DFT results

[DFT (PBE)] rock-salt SnS in Fm3̄m, No. 225: mass per unit volume = 5.005 g/cm^3, ⟨dNN⟩ = 2.924 Å, cell length a = 5.849 Å, mean distance d_avg of the 6 nearest atoms from the Sn site = 2.924 Å; vs observed: a = 5.8 Å (diffraction); SnS (orthorhombic, Pnma): density 5.08 g/cm³
[PBE+D3(BJ)] hexagonal TiMoS₄ in P6̄m2, No. 187: E_f = -1.13 eV/atom